Computed values

NaYS2 in C2/m / r2SCAN / D_calc 3.28 g/cm3 / E_compound − E_competing phases 19 meV per atom / atomization energy per atom 4.90 eV/atom
CaCu4Mn3O12 in Im-3 / r2SCAN / formation energy per atom -1.38 eV/atom
Y(OH)Se in P2₁/m, non-spin-polarized / r²SCAN+rVV10 / D_calc 4.64 g/cm3 / atomization energy per atom 5.27 eV/atom
CrCl in C2/m / r²SCAN+rVV10 / formation energy per atom -0.84 eV/atom
Ca₂ThHfO₆ in P2₁/c / r2SCAN / D_calc 6.88 g/cm3 / E_compound − E_competing phases 108 meV per atom / atomization energy per atom 6.97 eV/atom
polar orthorhombic ZrO₂ / PBE / net spin moment 0.00 μ_B/atom
CeNb₃O₉ in Cmmm / r2SCAN (remark: the magnetic order is undecided) / largest atom-resolved magnetic moment 0.85 μ_B / J_s 0.00 T / magnitude of the spin polarization at the Fermi level 6 % / energy advantage of parallel spin alignment over the best alternative arrangement -3 meV per magnetic atom
Cu7Be4Zn3 in P4/mmm / r2SCAN / net spin moment 0.00 μ_B/atom
CsThBrCl₄ in Pnma / PBEsol, harmonic / lowest non-acoustic phonon frequency at Γ using the PBEsol functional (negative values denote imaginary modes) -17 cm^-1 / highest Γ-point phonon frequency without LO-TO splitting (PBEsol) 290 cm^-1 / min ω_ph(q) over cell-doubling q (PBEsol, < 0 if imaginary) -15 cm^-1 / most negative imaginary-mode wavenumber calculated with the PBEsol functional (0 if none) -17 cm^-1 / upper edge of the PBEsol phonon spectrum 311 cm^-1
La2NiRuO6 in P21/c / r²SCAN+U / cell volume per atom 12.3 Å^3/atom [experiment: volume 12.28 Å³/atom (diffraction)]
K₂VO₂(AsO₄) in C2 / r2SCAN / net spin moment 0.00 μ_B/atom
Na5BiO4 in P-1 / r2SCAN / formation energy per atom -1.40 eV/atom